[ensemble Monte Carlo (on r²SCAN's valleys corrected by HSE06)] Zn₄CdSe₅ (space group I-4m2): fall of the electrons' velocity between the field of its maximum and twice that field = 31 %, maximum drift velocity of electrons = 1.81 10⁷ cm/s, field at which electrons reach 90% of their maximum velocity = 22 kV/cm, electron mobility along the field by Monte Carlo = 910 cm²/(V s), field at the electrons' peak velocity = 28 kV/cm, mean energy of electrons at 100 kV/cm = 1.185 eV
[LDA] Cd₃Mg (space group P6₃/mmc): bulk modulus = 65 GPa; vs lab value: bulk modulus = 40.1 GPa (Voigt average from measured stiffnesses)
[G0W0@r²SCAN, with spin-orbit coupling where it matters, at 300 K] In₂GeTe (space group I-42d): density-of-states mass of the electrons by G0W0 = 0.03 mₑ
[rev-vdW-DF2] 1T-platinum ditelluride: volume = 25.1 Å³/atom; vs lab value: volume = 24.43 Å³/atom (diffraction)
[r²SCAN+rVV10] Ga₂Se₅ (space group C2/m): net magnetic moment = 0.00 μB/atom
[r2SCAN] BaTl2 (space group P63/mmc), no spin: density = 8.73 g/cm³, cohesive energy = 2.58 eV/atom, states at Fermi level = 0.117 per eV per atom
[HSE06] magnesium tetraphosphide (space group P2₁/c): lattice thermal conductivity in its best direction at 300 K by the Boltzmann equation in HSE06 = 9.28 W/(m K)
[r2SCAN] lithium niobate-type magnesium metagermanate: net magnetic moment = 0.00 μB/atom
[Boltzmann equation in r²SCAN+rVV10] Zn3Al2Te6 (space group C2), temperature: 300: mean lattice thermal conductivity in r2SCAN with dispersion forces at 300 K = 5.53 W/(m K), lattice thermal conductivity in its worst direction at 300 K by the Boltzmann equation in r2SCAN = 5.16 W/(m K), ratio of the best direction's lattice thermal conductivity to the worst's at 300 K by the Boltzmann equation in r2SCAN = 1.14, mean width of the phonons, as a share of their frequency, at 300 K by the Boltzmann equation in r2SCAN = 1.00 %, share of the lattice thermal conductivity that is tunnelling between modes at 300 K by the Boltzmann equation in r2SCAN = 1.11 %
[r2SCAN] OsAs₁₂O₂₀ (space group I23): volume = 12.8 Å³/atom
[r2SCAN] Ti4MoRe5 (space group P4/mmm): net magnetic moment = 0.00 μB/atom
[isotropic Eliashberg theory in PBEsol] Hg₇Na (space group Fm-3m) (remark: relaxed again to a volume 9% smaller than its try's): superconducting temperature by isotropic Eliashberg theory = 3.0 K
[r2SCAN] Pd4Cu3Al2 (space group P-3m1), (01-13) surface: work function = 4.79 eV
[r2SCAN] Sc6In2O (space group P4/mmm): largest atomic moment = 0.57 μB, magnetisation = 0.00 T, size of the spin polarisation at Fermi level = 0.00 %, lead of parallel spins over the best other order = -19 meV per magnetic atom
[r2SCAN] In₂AsSe (space group P4/mmm): bulk modulus = 67 GPa
[r2SCAN] CrMn₂O₆ (space group P-31m): density = 5.23 g/cm³, energy above competing phases = 60 meV/atom, cohesive energy = 5.01 eV/atom
[r²SCAN+rVV10] K2Sb4S7 (space group C2/c): lattice thermal conductivity along a at 300 K by the Boltzmann equation in r2SCAN = 0.72 W/(m K), lattice thermal conductivity along b at 300 K by the Boltzmann equation in r2SCAN = 0.55 W/(m K), lattice thermal conductivity along c at 300 K by the Boltzmann equation in r2SCAN = 0.77 W/(m K), free path beyond which half of the heat is carried at 300 K by the Boltzmann equation in r2SCAN = 12.9 nm, mean lattice thermal conductivity with one isotope of each element at 300 K by the Boltzmann equation in r2SCAN = 0.67 W/(m K), share of the heat-carrying phonons' scattering that is by four-phonon collisions at 300 K by the Boltzmann equation in r2SCAN = 12.6 %
[Meep, on r²SCAN] RhScSi₂ (space group Pnma): wire-grid extinction ratio at 365 nm = 34.8 dB, wire-grid transmittance at 365 nm = 65 %
[r²SCAN+U, of the electrons alone, at long wavelengths] barium trimolybdate (space group P2₁/c): birefringence = 0.256, refractive index = 2.085
[PBEsol] AlOs (space group Pm-3m): formation energy = -0.35 eV/atom; vs lab value: formation enthalpy = -77 kJ/mol, or -0.399 eV/atom (powder, direct synthesis calorimetry)
[HSE06 with spin-orbit coupling where it matters, at 300 K] stannite copper zinc tin sulphide: density-of-states mass of the electrons in HSE06 = 0.18 mₑ
[HSE06+D3] diantimony triselenide (space group P2₁/c), temperature: 300: lattice thermal conductivity in its best direction at 300 K by the Boltzmann equation in HSE06 = 1.74 W/(m K), mean lattice thermal conductivity with one isotope of each element at 300 K by the Boltzmann equation in HSE06 = 1.38 W/(m K), share of the heat-carrying phonons' scattering that is by four-phonon collisions at 300 K by the Boltzmann equation in HSE06 = 7.2 %, free path beyond which half of the heat is carried at 300 K by the Boltzmann equation in HSE06 = 22.0 nm, lattice thermal conductivity along a at 300 K by the Boltzmann equation in HSE06 = 1.70 W/(m K), lattice thermal conductivity along b at 300 K by the Boltzmann equation in HSE06 = 0.80 W/(m K); vs lab value: Sb2Se3 (Pnma): thermal conductivity = 1 W/(m K) (300 K)
[r2SCAN] CaLiP (space group Pnma), (101) surface plane: surface energy = 0.97 J/m2
[r2SCAN] HgCs₃I₅ (space group Pbca): electronic permittivity = 3.47
[r2SCAN] Ga₈Se (space group I4/mmm): density = 6.20 g/cm³, energy above competing phases = 310 meV/atom, cohesive energy = 2.65 eV/atom, states at Fermi level = 0.40 per eV per atom
[HSE06] baddeleyite-type NbON (space group P21/c): theoretical band gap = 2.74 eV; vs lab value: NbON (P21/c): band gap = 2.1 eV (film)
[Boltzmann equation in the hybrid HSE06] CuAu-ordered GaAlAs2 (space group P-4m2): ratio of the best direction's lattice thermal conductivity to the worst's at 300 K by the Boltzmann equation in HSE06 = 1.14, lattice thermal conductivity in its worst direction at 300 K by the Boltzmann equation in HSE06 = 39.33 W/(m K), mean width of the phonons, as a share of their frequency, in HSE06 at 300 K = 0.3 %, mean lattice thermal conductivity at 300 K by the Boltzmann equation in HSE06 = 43.08 W/(m K); vs lab value: Al0.5Ga0.5As (alloy, F-43m): thermal conductivity = 11 W/(m K) (alloy)
[HSE06] CaBa₂C₆O₆N₆ (space group R-3): theoretical least direct gap = 6.06 eV
[HSE06] AlSiP (space group P3m1): net magnetic moment = 0.00 μB/atom
[r2SCAN] Ni₆MgPr₁₂ (space group Im-3): spread of the superconducting gap over the Fermi surface in r2SCAN, with any correction for spin-orbit coupling = 26 %, London penetration depth without defects in r2SCAN, with any correction for spin-orbit coupling = 116 nm, coherence length without defects in r2SCAN, with any correction for spin-orbit coupling = 137 nm, product of λ and the phonons' mean square energy in r2SCAN, with any correction for spin-orbit coupling = 63 meV², logarithmic mean energy of the phonons that couple = 8.2 meV
[r2SCAN] LiCaNi2Ge2 (space group P-3m1): density = 5.32 g/cm³, energy above competing phases = -22 meV/atom, cohesive energy = 3.98 eV/atom, states at Fermi level = 0.42 per eV per atom
[r²SCAN+U] CrCdIO₆ (space group P312): density = 5.89 g/cm³, energy above competing phases = -11 meV/atom